Simulation summary

delafossite PdCoO2 / r²SCAN / formation energy -1.10 eV/atom
HfO2 (Pca21) / DFT-LDA (remark: doubtful: it includes the strain energy of another functional's geometry) / formation energy -4.00 eV/atom [lab value: HfO2 (P21/c): formation enthalpy -1145 kJ/mol, or -3.955 eV/atom (298 K, Barin thermochemical tables)]